Simulation summary

PET-OMAD-S (machine-learned potential) predicts that hexagonal Ag3Pb3AsP2 in P-6, hexagonal has a volume of 21.2 A^3/atom.
GW (G₀W₀@PBE) predicts that trigonal ordered Si0.25Ge0.75 in P3m1, trigonal (under biaxial strain of +1.5% in the (0001) plane) has a theoretical bandgap energy of 0.51 eV.
PW91 predicts that tetragonal Pt2Co3Fe5 in P4/mmm, tetragonal (under biaxial strain of -3% in the (001) plane) has a DOS within ~0.2 eV of EF of 0.741 states/eV per atom, a spin polarization ratio near the Fermi energy of -55.07 % and a largest local spin magnetic moment μ_spin of 2.935 μ_B.
PBEsol gives Nb2WCrN4 in Amm2 an a-axis length of 2.870 Å, a b lattice parameter of 5.593 Å, a c-axis length of 9.889 Å, a ρ_calc of 9.996 g/cm³, a mean nearest-neighbor separation of 2.144 Å and a shortest N–neighbor distance in the first coordination shell of 2.131 Å.
LDA gives monoclinic Ti2WNbO8 in Cm, monoclinic a DOS within ~0.4 eV of EF of 0.179 states/eV per atom.
TPSS predicts that orthorhombic MgSnCdO3 in Pmm2, orthorhombic (at p = 12 GPa) has a volume of 12.2 A^3/atom.
PBEsol gives trigonal TaSi2CGe2 in P3m1, trigonal (at p = 6 GPa) (remark: doubtful: the cells may differ in a second way, such as a distortion that only some of them made, so their differences needn't come from the stated change) an a-axis length of 2.963 Å, a c-axis length of 11.57 Å, a ρ_calc of 7.445 g/cm³, a mean nearest-neighbor separation of 2.193 Å, a shortest Ge–neighbor distance in the first coordination shell of 2.388 Å and a largest Ge–ligand distance in the first coordination shell of 2.677 Å.
r2SCAN gives orthorhombic BiAl10InBa10 in Pmm2, orthorhombic an a-axis length of 6.074 Å, a b lattice parameter of 11.28 Å, a c-axis length of 10.55 Å, a ρ_calc of 4.519 g/cm³ and a mean nearest-neighbor separation of 3.177 Å.
rigid-ion Morse (force field) predicts that NiMgTi2O6 in R3 has a volume of 10.5 A^3/atom.
PBEsol gives monoclinic ordered AlAs0.25Sb0.75 in Cm, monoclinic (under biaxial strain of -0.75% in the (010) plane) a volume of 27.3 A^3/atom.
PBEsol gives hexagonal ZrCs2PCl in P-6m2, hexagonal a ΔHf of -0.78 eV atom⁻¹.
SevenNet-l3i5 (machine-learned potential) predicts that orthorhombic SnZnPAs in I212121, orthorhombic has an arithmetic mean of the Voigt and Reuss shear moduli of 24.58 GPa and a VRH-averaged elastic modulus E of 64.73 GPa.
When Sn3N4 (γ, spinel, Fd-3m) is measured, the bulk modulus is 149 GPa (equation of state). SevenNet-0+D3(BJ) (machine-learned potential) predicts that cubic Sn3N4 in I-43d, cubic has a bulk elastic modulus of 78 GPa.
LDA gives In2GaSb3 in P3m1 (+3% biaxial strain in the (0001) plane) a strain energy Es of 16.94 meV atom⁻¹ and a mean in-plane stress σ∥ (positive = tensile) of 2.703 GPa.
Measurements on Al0.5In0.5N (alloy, wurtzite, P63mc) find an optical gap of 2.56 eV (film, sputtered on sapphire, degenerate n-type 10^20-10^21 cm-3, Burstein-Moss shifted). HSE03 predicts that InAlN2 in P3m1 has a theoretical minimum direct energy gap of 1.514 eV.
LDA predicts that trigonal Pb5Ge11 in P3m1, trigonal (under biaxial strain of +1% in the (0001) plane) (remark: doubtful: the k-mesh, or the interpolation on it, may be too coarse) has a DOS within ~0.4 eV of EF of 0.217 states/eV per atom.
MACE-MPA-0 (machine-learned potential) gives hexagonal SnInMgAu2 in P-6m2, hexagonal a volume of 23.4 A^3/atom.
PET-OMat-S (machine-learned potential) predicts that tetragonal Zr2Zn in I4/mmm, tetragonal has a volume of 20.5 A^3/atom.
Experiment gives Li2CO3 (C2/c) an optical gap of 7.5 eV (roughly, between 7.1 and 7.6 eV by the onset's assumed shape, at 295 K, by reflection electron energy loss spectroscopy). revPBE+D3 gives hexagonal Li2CO3 in P63/m, hexagonal a theoretical minimum direct energy gap of 5.417 eV.
PBEsol gives hexagonal Zr2HfN3 in P-6m2, hexagonal a ΔHf of -1.93 eV atom⁻¹.
PBE gives rhombohedral ordered AgCl0.5Br0.5 in R-3m, rhombohedral (under biaxial strain of +3% in the (0001) plane) a volume of 23.8 A^3/atom.
PBEsol predicts that rhombohedral NiPt3Ti4Ge4 in R3m, rhombohedral has a directionally averaged hole effective mass (harmonic mean) of 0.799 m_e.
PBE predicts that CaAl2HfO6 in Imm2 has a volume of 10.2 A^3/atom.
CHGNet 0.3.0 (machine-learned potential) predicts that tetragonal PdCoFe2 in P4/mmm, tetragonal (under biaxial strain of -1.5% in the (001) plane) has a strain energy Es of 0.927 meV atom⁻¹ and a mean in-plane stress σ∥ (positive = tensile) of -0.830 GPa.